Calculated properties

Task: estimate the MACE-MPA-0 (machine-learned potential) result for trigonal Ti6Al2O (space group P-3m1).
Answer: enthalpy of formation -0.89 eV/atom

Task: estimate the MACE-MPA-0 (machine-learned potential) result for orthorhombic Al2InAs3 (space group Cmc2_1) (-0.75% uniaxial strain along [001]).
Answer: energy difference ΔE with respect to the unstrained lattice 0.511 meV atom⁻¹ and tension-positive uniaxial stress -0.862 GPa

Task: estimate the PET-OMAD-S (machine-learned potential) result for hexagonal Ca3PdGa3Ge2 (space group P-62m).
Answer: Voigt–Reuss–Hill shear modulus 46.40 GPa, Young's modulus (Voigt–Reuss–Hill average) 112.6 GPa, stiffness matrix element C11 114.2 GPa, stiffness matrix element C12 34.51 GPa, stiffness matrix element C13 41.82 GPa and stiffness matrix element C33 126.2 GPa

Task: estimate the PBEsol+DMFT result for monoclinic PdPtBi2O8 (space group P2/m) (-0.5% biaxial strain in the (100) plane) (remark: doubtful: the cells may differ in a second way, such as a distortion that only some of them made, so their differences needn't come from the stated change).
Answer: largest screened d-shell local moment in the paramagnetic phase 0.206 Bohr magnetons and quasiparticle mass enhancement factor m*/m_b 1.108

Task: estimate the hybrid DFT (HSE06) result for W3VS8 (space group P-6m2).
Answer: largest local spin magnetic moment μ_spin 1.142 Bohr magnetons

Q: What does DFT-PBEsol give for hexagonal AgCoS2 (space group P6_3/mmc)?
A: The enthalpy of formation is -0.38 eV/atom.

Task: estimate the mBEEF result for LiRhCo2C (space group P4/mmm).
Answer: net spin moment 0.44 μB/atom

Q: What does DFT (LDA) give for tetragonal Sr3Tl (space group P4/mmm) (remark: doubtful: it relaxed to a cell whose proportions differ from the given one's by over 8%; without LO-TO splitting)?
A: The highest Γ-point phonon frequency is 112 cm-1.

Q: What does SevenNet-0 (machine-learned potential) give for tetragonal Sc3VCo4 (space group P4/mmm) (remark: without LO-TO splitting)?
A: The highest Γ-point phonon frequency is 264 cm-1.

Q: What does PET-OMAD-S (machine-learned potential) give for rhombohedral ordered Sn0.6Si0.4 (space group R3m) (-0.8% uniaxial strain along [11-20])?
A: The energy difference ΔE with respect to the unstrained lattice is 0.408 meV atom⁻¹ and the tension-positive uniaxial stress is -0.560 GPa.

Task: estimate the OFR2 result for hexagonal TiBi (space group P6_3/mmc) (started as P63/mmc).
Answer: calculated E_g 0.00 eV

In experiments on SnSe (orthorhombic GeSe-type, Pnma), the band gap is 0.92 eV.
Task: estimate the hybrid DFT (HSE06) result for beta-SnSe (space group Cmcm).
Answer: calculated E_g 0.48 eV

Task: estimate the rev-vdW-DF2 result for monoclinic VSCl (space group C2/m) (-2.4% uniaxial strain along [010]).
Answer: energy difference ΔE with respect to the unstrained lattice 4.145 meV atom⁻¹ and tension-positive uniaxial stress -2.622 GPa

Task: estimate the r2SCAN+rVV10 result for orthorhombic Ta4CoNi3Si4 (space group Pmm2).
Answer: mean atomic volume 14.9 Å³ per atom

Q: What does MS2 give for orthorhombic FeCoNi2 (space group Pmm2)?
A: The net spin moment is 1.46 μB/atom.

Q: What does rSCAN give for tetragonal Pb2HfSnO6 (space group P4/mmm) (remark: doubtful)?
A: The direction-averaged hole mass m_h (harmonic mean) is 1.635 m_0.